Computed values

[r2SCAN meta-GGA] Li2LaV2O6 in P4/mmm, (110) surface: surface energy = 1.14 J/m2
[r²SCAN+U] rubidium lithium iron oxide (RbLiFe2O4) in R3: maximum on-site magnetic moment = 3.69 μ_B, J_s = 0.00 T, min(E_non-FM) − E_FM = -305 meV per magnetic atom
[derived from a Pourbaix diagram (r²SCAN, with tabulated energies of ions and oxides)] Ni2SbTe in P-6m2: max. ΔG_pbx per Ni atom (pH 14, −0.2 to 0.2 V) = 0.20 eV
[r²SCAN+rVV10] Ir2O5 in C2/c: ρ = 10.53 g/cm^3, cohesive energy = 5.00 eV atom⁻¹, DOS at the Fermi level = 0.392 per eV per atom
[r2SCAN meta-GGA] ordered In0.5Al1.5O3 in Pna2_1: formation energy from the elements = -2.87 eV atom⁻¹
[r²SCAN+U] copper nickel oxide (CuNiO2) in I4_1/amd, (001) surface: surface energy = 0.75 J/m2
[r2SCAN meta-GGA] Li2VMo3N6 in P63/mcm: B_0 = 253 GPa
[r²SCAN+rVV10] Nb-Mn compound NbMn2 in I4/mmm, spin-paired calculation: volume per atom = 13.0 Å3/atom
[r2SCAN meta-GGA] MgSc3GeN5 in Cmc2_1: ρ = 4.41 g/cm^3, cohesive energy = 5.69 eV atom⁻¹
[r²SCAN+rVV10] CdIn2GeAs4 in P-42m: formation energy from the elements = -0.20 eV atom⁻¹
[r²SCAN+DMFT at 600 K with a fixed double counting, paramagnetic] La-Ni compound La3Ni4 in Cmcm: charge gap of the paramagnetic DMFT solution = 0.0 eV, DMFT mass enhancement = 1.20, coefficient of the T-linear electronic heat capacity per formula unit in DMFT = 12.3 mJ/(mol K²), maximum instantaneous local moment along a single axis (DMFT) = 1.00 μ_B, maximum persistent local magnetic moment along one axis in the paramagnetic state (DMFT) = 0.10 μ_B
[r2SCAN meta-GGA] barium nickel aluminum nitride (Ba2NiAlN3) in P2_1/c: calculated E_g (direct) = 1.06 eV
[r2SCAN meta-GGA] BaTe2 (barium ditelluride) in I4/mcm: volume per atom = 39.5 Å3/atom
[r2SCAN meta-GGA] YFeInGaN4 in P2_1: formation energy from the elements = -0.61 eV atom⁻¹
[r2SCAN meta-GGA] NaBaAlWO6 in P63mc: ρ = 6.11 g/cm^3, E_hull (compound itself excluded from the hull) = 133 meV per atom, cohesive energy = 5.89 eV atom⁻¹
[r²SCAN+U+rVV10] MnNbP2O6 in P1: formation energy from the elements = -2.34 eV atom⁻¹